Calculated properties

CuFeNi4O8 (F-43m, No. 216) | PBE+U | lattice constant a: 8.323 angstrom
MoSSe3W (P3m1, No. 156) | PBE+D3(BJ) | lattice constant a: 3.246 angstrom | c lattice constant: 25.20 angstrom | crystal density: 7.924 g/cm3 | mean nearest-neighbour (NN) spacing: 2.490 angstrom | shortest Mo–neighbor distance in the first coordination shell: 2.413 angstrom | largest Mo–ligand distance in the first coordination shell: 2.529 angstrom
thortveitite-type manganese(II) pyrovanadate, [010] axis strained uniaxially by -2.4% | DFT (PBE) | lattice constant a: 6.459 angstrom | lattice parameter b: 8.568 angstrom | c lattice constant: 5.107 angstrom | crystal density: 3.888 g/cm3 | mean nearest-neighbour (NN) spacing: 1.808 angstrom | shortest V–neighbor distance in the first coordination shell: 1.738 angstrom [expt.: Mn2V2O7 (C2/m): a = 6.71, b = 8.726, c = 4.97 Å (on the paper's own axes); unstrained Mn2V2O7 (thortveitite type, C2/m): density 3.8 g/cm³ (X-ray)]
CoNiRuSi6 (I4mm, No. 107), at 1.5 gigapascals | DFT (PBEsol) | lattice constant a: 3.778 angstrom | c lattice constant: 16.81 angstrom | crystal density: 5.360 g/cm3 | mean nearest-neighbour (NN) spacing: 2.320 angstrom | shortest Co–neighbor distance in the first coordination shell: 2.287 angstrom | largest Co–ligand distance in the first coordination shell: 2.315 angstrom
O6Pb2SnTi (P4/mmm, No. 123), at 5 gigapascals | DFT (PBEsol) | lattice constant a: 3.974 angstrom | c lattice constant: 7.899 angstrom | crystal density: 9.013 g/cm3 | mean nearest-neighbour (NN) spacing: 2.114 angstrom | shortest Pb–neighbor distance in the first coordination shell: 2.748 angstrom | largest Pb–ligand distance in the first coordination shell: 2.856 angstrom
A-lanthanum(III) oxide, (0001) biaxial strain, ε = -0.8% | DFT (PBEsol) | lattice constant a: 3.879 angstrom | c lattice constant: 6.106 angstrom | crystal density: 6.799 g/cm3 | mean nearest-neighbour (NN) spacing: 2.409 angstrom | shortest La–neighbor distance in the first coordination shell: 2.338 angstrom | largest La–ligand distance in the first coordination shell: 2.695 angstrom [expt.: unstrained La2O3 (P-3m1): a = 3.93, c = 6.12 Å (powder X-ray diffraction); unstrained La2O3 (hexagonal, P-3m1): density 6.51 g/cm³ (X-ray)]
MnFe3Ni4 (I4/mmm) | DFT (PBE) | lattice constant a: 5.084 angstrom | c lattice constant: 7.109 angstrom | crystal density: 8.265 g/cm3 | mean nearest-neighbour (NN) spacing: 2.528 angstrom | shortest Mn–neighbor distance in the first coordination shell: 2.528 angstrom | largest Mn–ligand distance in the first coordination shell: 2.542 angstrom
gamma-GaSe (R3m), -2% biaxial strain in the (0001) plane | PBE+D3(BJ) | lattice constant a: 3.704 angstrom | c lattice constant: 24.10 angstrom | crystal density: 5.173 g/cm3 | mean nearest-neighbour (NN) spacing: 2.455 angstrom | shortest Ga–neighbor distance in the first coordination shell: 2.448 angstrom | largest Ga–ligand distance in the first coordination shell: 2.463 angstrom [expt.: unstrained GaSe (hexagonal): density 5.03 g/cm³ (300 K); unstrained GaSe (γ, R3m): a = 3.755, c = 23.92 Å]
SnTe4Ti (P3m1, No. 156), at 1.5 gigapascals | PBE+D3(BJ) | lattice constant a: 3.885 angstrom | c lattice constant: 12.49 angstrom | crystal density: 6.884 g/cm3 | mean nearest-neighbour (NN) spacing: 2.836 angstrom | average of the 3 shortest interatomic distances from the Te site: 2.838 angstrom
monoclinic MnS4Sb2, (001) biaxial strain, ε = -1.5% | r²SCAN+rVV10 | lattice constant a: 12.38 angstrom | lattice parameter b: 3.744 angstrom | c lattice constant: 15.30 angstrom | crystal density: 4.354 g/cm3 | mean nearest-neighbour (NN) spacing: 2.515 angstrom | shortest Mn–neighbor distance in the first coordination shell: 2.507 angstrom [expt.: MnS4Sb2 (C2/m): a = 12.747, b = 3.799, c = 15.106 Å (single crystal, single-crystal X-ray diffraction, on the paper's own axes); unstrained MnS4Sb2 (Pnma): density 4.512 g/cm³ (single crystal, 295 K, X-ray density, single-crystal X-ray diffraction)]
CoPd3Cu2Sn6 (P-3m1), -2% uniaxial strain along [0001] | DFT (PBEsol) | lattice constant a: 4.077 angstrom | c lattice constant: 15.45 angstrom | crystal density: 9.088 g/cm3 | mean nearest-neighbour (NN) spacing: 2.593 angstrom | shortest Co–neighbor distance in the first coordination shell: 2.423 angstrom | largest Co–ligand distance in the first coordination shell: 2.601 angstrom
AlAsInP (Pmm2, No. 25), (001) biaxial strain, ε = -1.5% | DFT (PBE) | lattice constant a: 4.044 angstrom | lattice parameter b: 4.072 angstrom | c lattice constant: 5.931 angstrom | crystal density: 4.212 g/cm3 | mean nearest-neighbour (NN) spacing: 2.463 angstrom | shortest As–neighbor distance in the first coordination shell: 2.472 angstrom
YLuAl2O6 (P-3m1), +0.8% biaxial strain in the (0001) plane | DFT (PBE) | lattice constant a: 3.457 angstrom | c lattice constant: 11.39 angstrom | crystal density: 5.829 g/cm3 | mean nearest-neighbour (NN) spacing: 1.941 angstrom | shortest Lu–neighbor distance in the first coordination shell: 2.229 angstrom | largest Lu–ligand distance in the first coordination shell: 2.229 angstrom
AsGePZn (R3m, No. 160), (0001) biaxial strain, ε = +1% | DFT (PBE) | lattice constant a: 4.031 angstrom | c lattice constant: 19.26 angstrom | crystal density: 4.484 g/cm3 | mean nearest-neighbour (NN) spacing: 2.417 angstrom | shortest As–neighbor distance in the first coordination shell: 2.414 angstrom | largest As–ligand distance in the first coordination shell: 2.416 angstrom
CdSe (P3221) | DFT (PBE) | lattice constant a: 4.277 angstrom | c lattice constant: 9.915 angstrom | crystal density: 6.070 g/cm3 | mean nearest-neighbour (NN) spacing: 2.676 angstrom | shortest Cd nearest-neighbor distance: 2.676 angstrom [expt.: CdSe (cadmoselite, wurtzite type, P63mc): density 5.66 g/cm³ (X-ray density)]
trigonal elemental selenium | r2SCAN meta-GGA (remark: doubtful) | lattice constant a: 4.490 angstrom [expt.: a = 4.36, c = 4.95 Å (gray (hexagonal))]
MoNbP3Ta (P3m1, No. 156), (0001) biaxial strain, ε = +1% | DFT (PBEsol) | lattice constant a: 3.294 angstrom | c lattice constant: 9.726 angstrom | crystal density: 8.409 g/cm3 | mean nearest-neighbour (NN) spacing: 2.489 angstrom | shortest Ta–neighbor distance in the first coordination shell: 2.516 angstrom | largest Ta–ligand distance in the first coordination shell: 2.521 angstrom
Mg2Zn3O5 (Imm2) | r2SCAN meta-GGA | lattice constant a: 3.228 angstrom | lattice parameter b: 16.09 angstrom | c lattice constant: 4.558 angstrom | crystal density: 4.556 g/cm3 | mean nearest-neighbour (NN) spacing: 1.968 angstrom
GeLi4MgO8SiZn (Pm, No. 6), at 1.5 gigapascals | DFT (PBEsol) | lattice constant a: 4.937 angstrom | lattice parameter b: 6.163 angstrom | c lattice constant: 5.404 angstrom | crystal density: 3.495 g/cm3 | mean nearest-neighbour (NN) spacing: 1.790 angstrom | shortest Ge–neighbor distance in the first coordination shell: 1.758 angstrom
NbZrO4 (P-4m2), -2.4% biaxial strain in the (001) plane | DFT (PBEsol) | lattice constant a: 3.473 angstrom | c lattice constant: 5.131 angstrom | crystal density: 6.658 g/cm3 | mean nearest-neighbour (NN) spacing: 2.035 angstrom | shortest Zr–neighbor distance in the first coordination shell: 2.052 angstrom | largest Zr–ligand distance in the first coordination shell: 2.052 angstrom
ZnSnS2 (P-6m2), at 1 GPa | rev-vdW-DF2 | lattice constant a: 3.819 angstrom | c lattice constant: 16.62 angstrom | crystal density: 3.925 g/cm3 | mean nearest-neighbour (NN) spacing: 2.429 angstrom | shortest Zn–neighbor distance in the first coordination shell: 2.230 angstrom | largest Zn–ligand distance in the first coordination shell: 2.230 angstrom
MoSi6W2 (C2/m, No. 12) | DFT (PBE) | lattice constant a: 8.502 angstrom | lattice parameter b: 3.228 angstrom | c lattice constant: 9.677 angstrom | crystal density: 8.544 g/cm3 | mean nearest-neighbour (NN) spacing: 2.606 angstrom | lattice angle β of the conventional cell: 112.3 degrees
CoCs2O4Zn2 (C2/c, No. 15) | PBE+U | lattice constant a: 15.90 angstrom | lattice parameter b: 6.860 angstrom | c lattice constant: 5.898 angstrom | lattice angle β of the conventional cell: 101.1 degrees
As5Ga3In3P (Pmm2, No. 25), [001] axis strained uniaxially by -0.75% | r2SCAN meta-GGA | lattice constant a: 4.144 angstrom | lattice parameter b: 12.41 angstrom | c lattice constant: 5.832 angstrom | crystal density: 5.309 g/cm3 | mean nearest-neighbour (NN) spacing: 2.486 angstrom | shortest Ga–neighbor distance in the first coordination shell: 2.396 angstrom